{"compound": "IrV2WO8", "space_group": "Imm2", "system": "Vac_O[0] (site 2 of 4), relative to the pure elements, supercell of 36 atoms", "method": "HSE06", "remark": "doubtful: it includes the strain energy of another functional's geometry", "defect formation energy [eV]": 4.30}
{"compound": "Hg3STe2(010) surface", "space_group": "Imm2", "system": "6.7 Å thick film", "method": "HSE06", "theoretical E_gap [eV]": 1.53}
{"compound": "TiV2Mn", "space_group": "Immm", "system": "(100) surface, 7.3 Å film", "method": "PBEsol", "mean distance to the closest neighbouring atom [Å]": 2.454, "slab thickness d between the centres of the outermost atoms [Å]": 5.853, "separation of the closest pair of atoms [Å]": 2.376}
{"compound": "Ag2CaTeSe4", "space_group": "Imma", "system": "V_Ag[0] (site 1 of 2), 32-atom supercell", "method": "LDA", "density of states within about 0.4 eV of the Fermi energy [states/eV per atom]": 0.433}
{"compound": "Hf2S3Te", "space_group": "C2/m", "method": "r²SCAN+D3(BJ)", "theoretical minimum direct energy gap [eV]": 0.328}
{"compound": "NiMo4Ta5(110) surface", "space_group": "P4/mmm", "system": "9.0 Å thick film", "method": "vdW-DF2", "vacuum work function [eV]": 4.28}
{"compound": "WMoBi4O12", "space_group": "C2", "method": "PBEsol", "theoretical E_gap [eV]": 1.87, "lab value": "WMoBi4O12 (alloy, Pca21): band gap = 2.59 eV (diffuse reflectance)"}
{"compound": "SnZnAu2Sr", "space_group": "I-4m2", "system": "Sn_Au[0], relative to the pure elements, supercell of 25 atoms", "method": "PET-MAD-S 1.6 (machine-learned potential)", "defect formation energy [eV]": 0.41}
{"compound": "TiRuIr2O8", "space_group": "Imm2", "method": "LDA", "theoretical E_gap [eV]": 0.00}
{"compound": "USrSe2O8", "space_group": "P-1", "system": "V_O[0] (site 2 of 8), relative to the pure elements, supercell of 24 atoms", "method": "HSE06", "remark": "doubtful: it includes the strain energy of another functional's geometry", "defect formation energy [eV]": 3.56}
{"compound": "Ti2PbO5(100) surface", "space_group": "Pmmn", "system": "9.3 Å thick film", "method": "HSE12s", "ionization energy [eV]": 6.30}
{"compound": "Sn2S2SeTe", "space_group": "Pm", "system": "two-dimensional crystal, number of layers: 1", "method": "HSE06+D3(BJ)", "remark": "doubtful", "ionization energy [eV]": 6.07}